Formula  Space group  Case  Theory  Remark  Result  lab value
CsInTe3  No. 14  (010) facet, 6.6 Å slab  DFT-LDA  -  conduction band minimum below the vacuum level 3.10 eV  -
NaCl-type SnTe  -  point defect Cu_i (q = 0), periodic cell with 32 atoms  DFT (PBE)  -  largest displacement of a host atom 0.202 Å  -
Hf3Ta5C5  Cm  -  DFT (PBE)  -  mean density of states in a window of roughly ±0.4 eV centred on E_F 0.394 states/eV per atom  -
Ga2AlN3  No. 156  point defect Ga_i (q = 0), periodic cell with 36 atoms  DFT (PBE)  -  largest displacement of a host atom 1.255 Å  -
ZnSnO3  No. 12  -  HSE06@PBE  -  calculated smallest direct gap 2.636 eV  ZnSnO3 (R-3): optical gap 3.7 eV (at an unstated temperature, by optical absorption)
TaNbN  No. 156  -  DFT (PBEsol)  -  heat of formation -0.97 eV/atom  -
SnSi2Ge5  P-42m  -  PET-MAD-S 1.6 (machine-learned potential)  -  energy of mixing ΔE_mix (reference states: Si3Ge5 and Sn3Ge5, both in space group P-43m) 30.35 meV/atom  -
WTiO4  Pmma  (100) surface, 7.9 Å film  DFT (r2SCAN)  -  vacuum work function 4.54 eV  -
FeB-type TiSi  Pnma  (100) surface, 13.1 Å film  PET-MAD-S 1.6 (machine-learned potential)  -  surface energy 2.66 J/m²  -
AuTe2I  No. 51  -  PET-OMAD-S (machine-learned potential)  -  mean atomic volume 29.9 Å³/atom  volume 30.24 Å³/atom (diffraction)
HfW2GeO8  Immm  -  DFT (PBEsol)  -  heat of formation -2.19 eV/atom  -
MgHgSe2  R3m  (11-20) surface, 4.3 Å film  r²SCAN+D3(BJ)  -  calculated E_gap 2.32 eV  -
Lu8Te  P-62m  La substituting for Lu (13-fold site), 1 in 24  DFT (PBE)  -  substitution energy E_sub 0.23 eV  -
2H β-GaSe  -  2D slab, 4L  PBEsol+D3  -  calculated smallest direct gap 1.165 eV  bulk GaSe (P63/mmc): smallest direct gap 1.97 eV (powder, diffuse reflectance)
Ca2PdCd  Amm2  (010) surface, 6.2 Å film  DFT (PBE)  -  average nearest-neighbor distance ⟨d_NN⟩ 2.889 Å; slab thickness between the outermost nuclei 4.970 Å; shortest nearest-neighbor distance 2.786 Å  -
HgZnSe2  No. 160  -  Stillinger-Weber (force field)  -  mean atomic volume 25.3 Å³/atom  -
TaNbC2  No. 166  point defect v_Nb (q = 0), 28-atom cell, chemical potentials of the pure elements  DFT (PBEsol)  -  defect formation enthalpy ΔH_f 4.48 eV  -
ThCoSi3  No. 107  point defect Al_Si (5-fold site), 1/15 substitution  DFT (r2SCAN)  -  lattice parameter along the a axis 4.172 Å; length of lattice vector c 9.459 Å; average nearest-neighbor distance at the doped site 2.376 Å; relative change in mean atomic volume 0.828 %  -
LuScSi2O7  No. 5  point defect Lu_i (q = 0), periodic cell with 33 atoms  DFT (PBE)  -  M_tot per cell 1.001 μB; largest on-site spin moment 0.196 μB  -
Sb3N5  No. 63  (001) facet, 10.4 Å slab  DFT (PBE)  doubtful: it includes the strain energy of another functional's geometry  surface energy 1.36 J/m²  -
MgZnO2  R-3m  neutral Zn vacancy, under -3% of biaxial strain in the (0001) plane ({111} on the underlying cubic axes), 28-atom cell, from the pure elements  RPBE  doubtful: it includes the strain energy of another functional's geometry  defect formation enthalpy ΔH_f 4.13 eV  -
InGaSSe  No. 156  2D slab, 3L  DFT-LDA  -  calculated E_gap 0.78 eV  -
Si4Ge3C  No. 215  point defect C_Si (q = 0), periodic cell with 64 atoms  DFT (PBE)  -  mean density of states in a window of roughly ±0.4 eV centred on E_F 0.119 states/eV per atom  -
SnGeSeTe  No. 6  2D slab, 2L  rev-vdW-DF2  doubtful  cleavage energy 0.52 J/m²  -
GeSi2N4  No. 11  (010) facet, 7.5 Å slab  DFT-LDA  -  valence band maximum below the vacuum level 6.11 eV  -
Cu  Fm-3m  -  revPBE  -  mean density of states in a window of roughly ±0.4 eV centred on E_F 0.284 states/eV per atom  -
rutile GeO2  No. 136  (100) facet, 4.5 Å slab  DFT (PBE)  -  conduction band minimum below the vacuum level 6.08 eV  -
MoSiC2  P63mc  neutral Si vacancy, 32-atom cell, from the pure elements  DFT (PBE)  -  defect formation enthalpy ΔH_f 3.86 eV  -
wurtzite LiBr  -  -  DFT (PBE)  doubtful: it includes the strain energy of another functional's geometry  heat of formation -1.64 eV/atom  LiBr (Fm-3m): formation enthalpy -83.7 kcal/mol (single crystal, 298 K)
chalcopyrite InGaP2  No. 122  (110) facet, 4.0 Å slab  vdW-DF2  doubtful: it includes the strain energy of another functional's geometry  surface energy 0.53 J/m²  -
FeNi2  P2/m  (001) surface, 12.1 Å film  optB88-vdW  -  mean density of states in a window of roughly ±0.2 eV centred on E_F 0.999 states/eV per atom; spin polarization near the Fermi level -68.02 %; largest on-site spin moment 2.854 μB  -
Pt3NiAl6  No. 156  point defect Pd_Pt (site 2 of 3), 1/9 substitution  DFT (PBEsol)  -  lattice parameter along the a axis 4.157 Å; length of lattice vector c 10.23 Å; ⟨d_NN⟩ (dopant site, 11-fold coordination) 2.683 Å; relative change in mean atomic volume -0.065 %  -